Simulation summary

With GLLB-SC, we obtain for ordered Mg0.5Zn0.5O in R3m, No. 160 ((0001)-plane biaxial strain: +2%) a theoretical band gap of 3.79 eV. Measurements on Mg0.5Zn0.5O (alloy) find a band gap of 4.5 eV (film, metastable solid solution).
With HISS, we obtain for WPt3 in Pm-3m (on the lattice of WNi3) (remark: without LO-TO splitting) a top optical phonon of 305 cm-1.
Calculations on Sc2ZnSiO6 in R3, No. 146 with DFT-r2SCAN yield an energy of formation of -3.06 eV/atom.
With rMS-RPBEl, we obtain for Ba2SrCu6Ga3 in C2/m, No. 12 (remark: doubtful) a density of states within about 0.4 eV of the Fermi level of 0.554 states/eV per atom.
With rSCAN, we obtain for Y4AgCd in P4/mmm, No. 123 (lattice fixed to that of Y4AgIn) a density of states within about 0.2 eV of the Fermi level of 1.545 states/eV per atom.
Calculations on Ta2NbSi in Ama2, No. 40 (ε_biax = +1% in the (010) plane, all other strains zero) with DFT-r2SCAN yield a mean distance to the nearest neighbour of 2.617 Å, a shortest distance from Nb to its first shell of neighbours of 2.510 Å and a longest distance from Nb to its first shell of neighbours of 3.182 Å.
Calculations on GaAlO3 in R3c, No. 161 with DD-RSH-CAM yield a theoretical smallest direct gap of 7.573 eV. As measured, GaAlO3 (alloy, R-3c) has a band gap of 6.45 eV (film, XPS energy-loss onset).
Calculations on ordered Cd0.5Hg0.5S0.25Se0.75 in Pm, No. 6 with r2SCAN+rVV10 yield an energy of formation of -0.47 eV/atom.
With GW (G0W0@HSE06), we obtain for SrCd2TeO6 in R-3 a theoretical band gap of 3.90 eV.
Calculations on KNa2P in Pmmn, No. 59 with DFT-PBEsol yield an elastic Debye temperature of 271.5 K.
With DFT-PBEsol, we obtain for Mg2PbSe4 in I-42m, No. 121 (remark: doubtful) a static permittivity of 12.2.
Calculations on GaAl2BN4 in I-4, No. 82 with DFT-PBEsol yield a bulk modulus of 231 GPa.
Calculations on CrFeB2 in Amm2, No. 38 with DFT-HSE06 (remark: doubtful) yield an energy of formation of -0.13 eV/atom.
With vdW-DF-cx, we obtain for Hf2TiSiC4 in P3m1, No. 156 a volume of 13.8 Å³/atom.
Calculations on CaMg2H6 in P4/mmm (+1.6% biaxial strain in the (110) plane) with DFT-PBEsol yield a static permittivity of 13.7.
Calculations on KRbI2BrCl in P1 with PET-MAD-S 1.6 (machine-learned potential) yield a shear modulus (Hill average) of 4.39 GPa, a Young's modulus (Hill average) of 11.64 GPa, a highest zone-centre vibration of the computed cell of 183.3 cm⁻¹, a Poisson's ratio (Hill average) of 0.326, a longitudinal speed of sound in a polycrystal of 2.270 km/s and a transverse speed of sound in a polycrystal of 1.154 km/s.
Calculations on ordered In0.25Al0.75P0.5Sb0.5 in R3m, No. 160 with AM05 yield an energy of formation of -0.19 eV/atom.
With MACE-MPA-0 (machine-learned potential), we obtain for InSnCu4 in F-43m, No. 216 a volume of 15.7 Å³/atom.
Calculations on ordered Ga0.5Al0.5BN2 in R3m, No. 160 with DFT-PBEsol yield a bulk modulus of 252 GPa.
With MACE-MPA-0 (machine-learned potential), we obtain for VRh3 in Pm-3m, No. 221 (under uniaxial strain of +1.5% in the [111] direction) a lowest optical phonon at the zone centre (negative if imaginary) of 101.1 cm⁻¹.
With DFT-r2SCAN, we obtain for Zn3WN4 in I-42m, No. 121 (remark: without LO-TO splitting) a top optical phonon of 888 cm-1.
With SevenNet-0 (machine-learned potential), we obtain for BaSnO2 in Pmmn, No. 59 an energy of formation of -2.00 eV/atom.
Calculations on Au5AgGa in P4/mmm, No. 123 with DFT-PBEsol yield a bulk modulus of 140 GPa.
Calculations on BeZnS2 in R3m, No. 160 ((0001)-plane biaxial strain: +1.6%) with PBEsol on HSE06 bands+SOC (remark: doubtful) yield an electron mobility at 300 K (mean over directions) of 140.9 cm²/(V s), an electron mobility at 300 K (in the strained plane, on average) of 136.5 cm²/(V s), an electron mobility at 300 K (normal to the strained plane) of 149.8 cm²/(V s), a hole mobility at 300 K (mean over directions) of 55.34 cm²/(V s), a hole mobility at 300 K (in the strained plane, on average) of 68.14 cm²/(V s) and a hole mobility at 300 K (normal to the strained plane) of 29.75 cm²/(V s).